{"formula": "Ca3LaSe4", "sg": "Cmmm", "case": "-1.5% uniaxial strain along [010]", "xc": "vdW-DF-cx", "theoretical bandgap [eV]": 0.00}
{"formula": "titanium trisulphide", "sg": "#11", "xc": "r2SCAN50", "theoretical bandgap [eV]": 3.52, "lab value": "band gap = 0.9 eV (77 K, photocurrent spectroscopy)"}